Computed values

WC gives Hg2PdK2Cl8 (space group #12) (remark: doubtful: it relaxed to a cell whose proportions differ from the given one's by over 8%) a calculated lowest direct bandgap of 1.497 eV.
DFT-r2SCAN predicts that AuPAs (space group #198) has a density ρ of 8.804 g/cm³, a mean nearest-neighbour distance of 2.381 Å, a unit-cell parameter a of 6.114 Å and a P-site bond length averaged over the 4 nearest neighbours of 2.466 Å.
SevenNet-l3i5 (machine-learned potential) gives Mg3TiZr2 (space group #123) (remark: doubtful: it relaxed to a cell whose proportions differ from the given one's by over 8%) a wavenumber of the lowest-lying optical phonon at the Brillouin zone centre (negative if imaginary) of 97.86 cm^-1.
DFT-PBEsol gives TlTaF6 (space group R-3) a B0 of 3 GPa.
MACE-MPA-0 (machine-learned potential) gives HgPb4Te5 (space group #12) a volume per atom of 34 A^3/atom.
DFT-HSE06 gives thallium bismuth sulfide (TlBiS2) (space group #160) an electron effective mass of 0.22 m_e.
N12 gives BaCu2TiS4 (space group I222) (at 4.5 GPa) a directional harmonic mean hole mass ⟨1/mh*⟩⁻¹ of 0.330 m_e.
PBEsol+D3(BJ) predicts that Na2SiS3 (space group #36) (remark: doubtful: it includes the strain energy of another functional's geometry) has a formation energy from the elements of -1.1 eV atom⁻¹.
DFT-PBEsol gives CdSn3Se4 (space group R-3m) (R3m order with 12% unlike pairs) a volume per atom of 25 A^3/atom.
Measurements on AgNiO2 (2H hexagonal, charge-ordered sqrt3 x sqrt3 cell, P6322) find an ordered moment of 1.522 μB (for Ni, 4 K, neutron powder diffraction). AM05 predicts that silver nickelate (AgNiO2) (space group #15) has a density of states within about 0.2 eV of the Fermi energy of 0.431 states/eV per atom, a spin polarization ratio near the Fermi energy of 30.08 % and a largest atomic spin magnetic moment of 0.557 Bohr magnetons.
DFT-r2SCAN predicts that Ti3N2 (space group R-3c) has a volume per atom of 11 A^3/atom.
r²SCAN+D3(BJ) gives chlorine (Cl) (space group #64) an electron effective mass of 2.88 m_e.
DFT (LDA) predicts that CdHgS2 (space group P4/mmm) has a C13 of 58.87 GPa, a C33 of 159.1 GPa, a C44 of 29.49 GPa, a VRH Poisson's ratio of 0.326, a longitudinal sound speed in the polycrystalline material of 4.205 km/s and an aggregate shear-wave velocity VS of 2.137 km/s.
DFT-r2SCAN gives TaWN2 (space group Imm2) a B0 of 380 GPa.
HSEsol gives Pd2Mo2GeSi (space group #26) a density of states within about 0.4 eV of the Fermi energy of 0.459 states/eV per atom.
DFT-r2SCAN gives Zn3HgSe3Te (space group #156) a volume per atom of 26 A^3/atom.
PBEsol+D3 predicts that RbNa2Li3P2 (space group R-3m) has a volume per atom of 22 A^3/atom.
As measured, MgZnO2 (alloy, P63mc) has a band gap of 4.5 eV (film). DFT-r2SCAN predicts that MgZnO2 (space group Pmn21) has a calculated VBM–CBM gap of 2.4 eV.
optB86b-vdW gives CuNiAl12 (space group R-3) a density of states within about 0.4 eV of the Fermi energy of 0.393 states/eV per atom.
HLE17 gives NbBiFe2O6 (space group #146) an electron effective mass of 2.87 m_e.
PET-OMAD-S (machine-learned potential) predicts that Ag4Ge (space group #125) (remark: without LO-TO splitting) has a highest Γ-point phonon frequency of 198 cm^-1.
r²SCAN+rVV10 predicts that osmium tetraphosphide (OsP4) (space group #20) has an electron effective mass of 0.34 m_e.
HSE12s gives Pb2Sr3Ba3SbGe3 (space group #5) a calculated VBM–CBM gap of 0.0 eV.
WC gives Cs2Sb2TeSe3 (space group #1) (remark: doubtful) a directional harmonic mean hole mass ⟨1/mh*⟩⁻¹ of 2.355 m_e.